CdSnS₂ in R3m by PBE0@PBE -> computed band gap E_g 0.94 eV
PbS in Cmcm by HSE06@PBE -> computed band gap E_g 1.55 eV [experiment: PbS (phase not stated): band gap = 0.41 eV (bulk value)]
anatase TiO2 in I41/amd by PBEsol0 -> computed band gap E_g 4.34 eV [experiment: band gap = 3.2 eV (anatase, bulk)]
Li2Zn2PAs in R3m, +2.4% biaxial strain in the (0001) plane by HSE06@PBE -> computed band gap E_g 1.45 eV
ordered ZnSe₀.₅Te₀.₅ in P1 by PBE+U -> computed band gap E_g 1.19 eV [experiment: ZnSe0.5Te0.5 (alloy, F-43m): band gap = 2.3 eV]
GaAl₂As₃ in I4̄m2, (001) plane strained biaxially by +1% by HSE06@PBE -> computed band gap E_g 1.64 eV
Bi₂SbGaTe₆ in Cm, under biaxial strain of +1.5% in the (100) plane, other dimensions fixed by DFT-LDA -> computed band gap E_g 0.00 eV
MgBe3O4 in P3m1 by DFT (PBEsol) -> computed band gap E_g 4.57 eV
Hf₃Si₃N₈ in Imm2 by DFT (PBE) -> computed band gap E_g 1.50 eV
RbSO2F in P21/m, +2% biaxial strain in the (001) plane by HSE06@PBE -> computed band gap E_g 5.76 eV
ordered Na₀.₅Li₀.₅S in P6₃/mmc by PBE0@PBE -> computed band gap E_g 2.71 eV
MgCu₂ in P6/mmm by DFT (PBE) -> computed band gap E_g 0.00 eV [experiment: MgCu2 (Fd-3m): band gap = 0 eV (a metal, no gap)]
Zr₂TiSSe₅ in Cm, at 1 GPa by PBE+D3(BJ) -> computed band gap E_g 0.00 eV
YInGaN3 in C2/m, at 12 GPa by LAK -> computed band gap E_g 1.75 eV
SrPbZr₂O₆ in P4/mmm by WC -> computed band gap E_g 3.05 eV
Mg2Cd2SeTe3 in Fmm2 by WC -> computed band gap E_g 1.32 eV